Calculated properties

Mn2GaGe(110) surface (I4mm), 3.8 Å thick layer by MACE-MPA-0 (machine-learned potential) → E_surf 1.3 J m-2
scandium aluminate (Pm-3m) by PBEsol → V/N 9 Å³ per atom [experiment: ScAlO3 (Pnma): volume = 9.30 Å³/atom (diffraction)]
ZrGe (Cmcm), (010) surface, 20.1 Å film by HSEsol+SOC (remark: doubtful: it includes the strain energy of another functional's geometry) → E_surf 1.7 J m-2
Sr2MgCu3As4 (P-4m2) by r2SCAN+SOC → electronic density of states near the Fermi level (within about 0.4 eV) 0.151 states/eV per atom
breyite (calcium metasilicate) (P-1), Bi at the Si position (BiSi) (site 1 of 3), 1 in every 6 substituted by r2SCAN+rVV10 → calculated largest energy gap near the Fermi level 3.922 eV, calculated gap between the highest occupied and lowest unoccupied levels 0.731 eV
Sr3SiO (Imma) by B1WC → calculated electronic band gap 0.7 eV [experiment: Sr3SiO (Pnma): optical gap = 0.84 eV (from a Tauc plot for a direct gap, at room temperature, by diffuse reflectance, on a pressed powder)]
PdNiAgIn2 (P3m1) by r2SCAN-L → electronic density of states near the Fermi level (within about 0.4 eV) 0.499 states/eV per atom
Nb2Ru3Al (P4/mmm), neutral Ru vacancy (8-fold site), 24-atom cell by PBEsol → electronic density of states near the Fermi level (within about 0.4 eV) 0.543 states/eV per atom
W3Te4, film, in (10-11) orientation,, thickness ≈ 14 Å, Se substituted for the outermost Te by r2SCAN → work function Φ 4.9 eV
BaAgGa3 (I4mm), neutral Ga-on-Ag antisite (GaAg), simulation box of 25 atoms by r2SCAN+D4+SOC → electronic density of states near the Fermi level (within about 0.4 eV) 0.389 states/eV per atom
TiNi2Cu (Pmmn), (100) surface, 6.3 Å film by r2SCAN+rVV10 → electronic density of states near the Fermi level (within about 0.2 eV) 0.406 states/eV per atom
Mg2SiO4 (Fddd), (001) surface, 10.8 Å film by HSE06 → electron affinity χ 2.9 eV
FeCoPt2 (Pmmm), (110) surface, 4.3 Å film by EAM (force field) (remark: doubtful) → E_surf 2.4 J m-2
Zr8C4O3 (C2/m) by HSE06 → electronic density of states near the Fermi level (within about 0.4 eV) 0.281 states/eV per atom
ordered In0.5Ga0.25Al0.25P (Pc), neutral In-on-Al antisite (InAl), 32-atom cell, μi = μi(pure element) by HSE06 → formation energy 0.7 eV
Ti5Sn4 (P6_3/mcm) by HSE06 → electronic density of states near the Fermi level (within about 0.4 eV) 0.523 states/eV per atom